First-principles data

Crystal, Space group, Functional, Result, lab value
rutile chromium(IV) oxide, P4_2/mnm, r2SCAN+U, unit cell dimension a 4.410 Å; length of lattice vector c 2.925 Å, "a = 4.422, c = 2.918 Å (tetragonal)"
cubic vacancy-ordered double perovskite rubidium hexaiodotellurate(IV), -, r2SCANh, unit cell dimension a 11.751 Å, -
cubic aluminium arsenide, -, LAK, unit cell dimension a 5.732 Å, "a = 5.62 Å (zincblende, 298 K)"
stannite-type CZGeSe, -, revPBE, unit cell dimension a 5.707 Å; length of lattice vector c 11.408 Å, "a = 5.606 Å (reported as stannite, Cu/Zn disorder likely, X-ray diffraction)"
diphosphorus pentaselenide, P2_1/c, r2SCAN+rVV10, unit cell dimension a 6.954 Å; b-axis lattice constant 20.427 Å; length of lattice vector c 5.768 Å; angle β between lattice vectors a and c 113.88 deg, -
tetragonal strontium acetylide, I4/mmm, optB88-vdW, unit cell dimension a 4.084 Å; length of lattice vector c 6.788 Å, "a = 4.12, c = 6.72 Å (CaC2 type)"
cubic triiron tetraoxide, -, r2SCANh, unit cell dimension a 8.381 Å, a = 8.396 Å
Ruddlesden-Popper Zr2Ba3S7, P4_2/mnm, PBEsol, unit cell dimension a 7.052 Å; length of lattice vector c 25.036 Å, "a = 7.056, c = 25.371 Å (153 K, diffraction)"
tantalum nickel sulfide, Cmcm, PBE, unit cell dimension a 3.425 Å; b-axis lattice constant 13.614 Å; length of lattice vector c 15.192 Å, "a = 3.415, b = 12.146, c = 15.097 Å (orthorhombic, earlier experimental structure determination, on the paper's own axes)"
nine-layer rhombohedral barium ruthenium trioxide, -, r2SCAN+D3, unit cell dimension a 5.747 Å; length of lattice vector c 21.490 Å, "a = 5.747, c = 21.602 Å (9R)"
L21 VRu2Ge, -, BEEF-vdW, unit cell dimension a 6.039 Å, -
half-Heusler SnPtMn, F-43m, AM05, unit cell dimension a 6.114 Å, a = 6.264 Å (diffraction)
ceria (ceric oxide), Fm-3m, r2SCAN+D3, unit cell dimension a 5.424 Å, "a = 5.411 Å (fluorite, powder, after six TPR/OSC redox cycles, XRD)"
orpiment (arsenious sulfide), P2_1/c, PBEsol, unit cell dimension a 4.060 Å; b-axis lattice constant 9.516 Å; length of lattice vector c 12.157 Å; angle β between lattice vectors a and c 109.03 deg, "a = 4.263, b = 9.606, c = 12.184 Å (monoclinic alpha (orpiment), 300 K, P21/c setting, synchrotron powder XRD, on the paper's own axes)"
Mo2BC, Cmcm, BEEF-vdW, unit cell dimension a 3.108 Å; b-axis lattice constant 17.489 Å; length of lattice vector c 3.073 Å, -
NaSi3BO8, P-1, LDA, unit cell dimension a 6.766 Å; b-axis lattice constant 7.112 Å; length of lattice vector c 7.379 Å; interaxial angle alpha 115.58 deg; angle β between lattice vectors a and c 100.50 deg; unit-cell parameter γ 107.28 deg, "a = 7.839, b = 12.373, c = 6.807 Å (triclinic feldspar, B ordered in T1o, single crystal, 300 K, C-1 setting, single-crystal X-ray diffraction, on the paper's own axes)"